Computed values

According to r²SCAN+rVV10, bcc Y in Im-3m has a calculated band-gap energy of 0.00 eV. As measured, Y (α, P63/mmc) has a band gap of 0 eV (a metal, no gap).
At the DFT-HSE06 level, Zn3(AsO4)2·4H2O in P-1 shows a net magnetic moment μ of 0.00 μ_B/atom.
At the DFT-HSE06 level, trigonal Ag12Cs2Te7 in #147 shows a calculated min. direct gap of 0.99 eV.
At the DFT-r2SCAN level, CaZn11 in I41/amd shows a net magnetic moment μ of 0.00 μ_B/atom.
According to DFT-r2SCAN, triclinic copper arsenate in #2 has a calculated density of 5.04 g/cc, a decomposition energy (negative if stable) of -19 meV atom⁻¹ and an atomisation energy per atom of 4.17 eV atom⁻¹. As measured, Cu3(AsO4)2 (synthetic monoclinic P21/c) has a density of 5.032 g/cm³ (X-ray density from cell).
According to DFT-r2SCAN, orthorhombic Pd3Ca2 (112) in #71 has an E_surf of 0.96 J m⁻².
According to G₀W₀@r²SCAN, trigonal In2SeS in #156 has a one-shot GW band gap of 1.39 eV.
According to DFT-r2SCAN, hexagonal Ti3CdN2 in #194 has a net magnetic moment μ of 0.00 μ_B/atom.
According to DFT-r2SCAN, monoclinic barium iridate in #15 has a volume per atom of 13.7 Å³ per atom. In experiments on BaIrO3 (Pm-3m), the volume is 13.79 Å³/atom (diffraction).
At the r²SCANh level, Mg18Zn18TeSe17S18 in P3m1 shows a ΔE_f of -1.27 eV atom⁻¹.
At the DFT-r2SCAN level, rhombohedral Hf4C3P (01-18) in #166 shows a work function φ of 3.65 eV.
At the DFT-r2SCAN level, orthorhombic IrRu2 in #63 shows a volume per atom of 13.7 Å³ per atom.